Q: What does HSEsol give for Cu2PdCl4 (C2/m)?
A: The volume is 20.7 Å³ per atom.

Q: What does r²SCAN give for fluorite-type niobium dihydride (No. 225)?
A: The net magnetic moment μ is 0.00 μ_B/atom.

Task: estimate the r²SCAN+rVV10 result for RbZn4As3 (R-3m).
Answer: crystal density 5.36 g/cm^3, signed distance to the hull of all other phases (positive above) 23 meV/atom and cohesive energy per atom 2.45 eV/atom

Q: What does vdW-DF-cx give for monoclinic HfGePo2Te2 (No. 8)?
A: The crystal density is 8.65 g/cm^3 and the DOS at the Fermi level is 0.02 per eV per atom.

Task: estimate the r²SCAN+rVV10 result for RbCa2Ta3O10 (P4/mmm).
Answer: crystal density 6.34 g/cm^3, signed distance to the hull of all other phases (positive above) 44 meV/atom and cohesive energy per atom 6.86 eV/atom

Task: estimate the r²SCAN+U result for monoclinic lithium cobalt silicate (Li2CoSiO4) (No. 6).
Answer: crystal density 3.33 g/cm^3

Q: What does PBE give for rhombohedral Sr2CoSbO6 (No. 148) (NM calculation)?
A: The E_f is -1.89 eV/atom.

Task: estimate the r²SCAN result for NiTi3Te6 (P-31c).
Answer: maximum atomic magnetic moment μ_max 0.75 Bohr magnetons, volume magnetization μ_0M 0.01 T and modulus of the electron spin polarization P(E_F) 55 %

Task: estimate the r²SCAN result for tetragonal MnFeSe2 (No. 122).
Answer: net magnetic moment μ 0.25 μ_B/atom

Task: estimate the r²SCAN result for orthorhombic ScNiSi2 (No. 62).
Answer: crystal density 4.65 g/cm^3, signed distance to the hull of all other phases (positive above) 93 meV/atom, cohesive energy per atom 5.18 eV/atom and DOS at the Fermi level 0.34 per eV per atom

Q: What does r²SCAN give for orthorhombic Tl3OsO5 (No. 51)?
A: The maximum atomic magnetic moment μ_max is 0.29 Bohr magnetons, the volume magnetization μ_0M is 0.00 T and the energy gain of the FM state over the most stable alternative spin configuration is -17 meV per magnetic atom.

Task: estimate the r²SCAN with spin-orbit coupling result for K5Nb(CN)8 (I-4).
Answer: r²SCAN spin-splitting energy ΔE at the VBM 0.000 meV, CBM spin splitting (r2SCAN) 0.000 meV, Rashba parameter at the conduction band minimum (r2SCAN) 0.01 eV Å and valley splitting energy at the top of the valence band with the r2SCAN meta-GGA 0.000 meV

Q: What does HSE06 give for monoclinic Y3SnBr5 (No. 12)?
A: The calculated E_gap is 0.58 eV.

Q: What does HSE06 give for trigonal IrTeCl (No. 147)?
A: The calculated smallest direct band-gap energy E_g,dir is 1.70 eV.

Task: estimate the r²SCAN+U result for trigonal CuCrF6 (No. 149).
Answer: crystal density 4.53 g/cm^3 and signed distance to the hull of all other phases (positive above) 28 meV/atom

Q: What does r²SCAN give for tetragonal Ti2NbGa (No. 139)?
A: The E_f is -0.27 eV/atom.

Task: estimate the r²SCAN+U+rVV10 result for monoclinic KMnO2 (No. 8).
Answer: crystal density 4.07 g/cm^3 and signed distance to the hull of all other phases (positive above) 34 meV/atom

Q: What does r²SCAN give for Cs9Ni8O17 (P-1)?
A: The volume is 22.4 Å³ per atom.

Q: What does r²SCAN+U give for monoclinic TiHCl2 (No. 12)?
A: The calculated E_gap is 1.76 eV.

Task: estimate the r²SCAN result for cubic Cs3ZnF5 (No. 215).
Answer: E_f -2.79 eV/atom

Task: estimate the r²SCAN result for cubic yttrium fluoride (YF3) (No. 221).
Answer: volume 20.6 Å³ per atom
In experiments on YF3 (Pnma), the volume is 11.95 Å³/atom (diffraction).

Q: What does r²SCAN, from the Fermi surface give for orthorhombic YNiSi (No. 62)?
A: The mean intraband plasma frequency is 3.42 eV.

Q: What does r²SCAN give for orthorhombic CsCu2NiF9 (No. 65)?
A: The net magnetic moment μ is 0.00 μ_B/atom.

Task: estimate the r²SCAN+D4 result for monoclinic Hg4O2BrF (No. 9).
Answer: net magnetic moment μ 0.00 μ_B/atom

Q: What does an optimally tuned hybrid (PBE-based) give for rhombohedral Bi2CdTiO6 (No. 146)?
A: The SR exact-exchange weight from optimal tuning is 18.4 % and the quadratic spread of the Wannier function used to tune the functional is 1.91 Å².

Task: estimate the r²SCAN+U+rVV10 result for Cs2MnCl4F2 (I4/mmm).
Answer: volume 26.3 Å³ per atom

Task: estimate the r²SCAN result for orthorhombic MgSnAsP (No. 33).
Answer: volume 26.3 Å³ per atom

Task: estimate the r²SCAN result for triclinic Ba4CoZnAs4 (No. 2).
Answer: calculated E_gap 0.91 eV

Task: estimate the r²SCAN+rVV10 result for monoclinic Lu2Bi2Hf3S12 (No. 12).
Answer: crystal density 6.04 g/cm^3, signed distance to the hull of all other phases (positive above) 56 meV/atom and cohesive energy per atom 5.28 eV/atom

Task: estimate the r²SCAN result for rhombohedral Rb4Fe10O17 (No. 146).
Answer: net magnetic moment μ 0.00 μ_B/atom

Q: What does r²SCAN give for monoclinic Na5CoO4F2 (No. 15)?
A: The volume is 13.0 Å³ per atom.

Task: estimate the HSE06 result for trigonal NiVCl6 (No. 149).
Answer: Heyd–Scuseria–Ernzerhof (HSE06) energy gap E_g 2.25 eV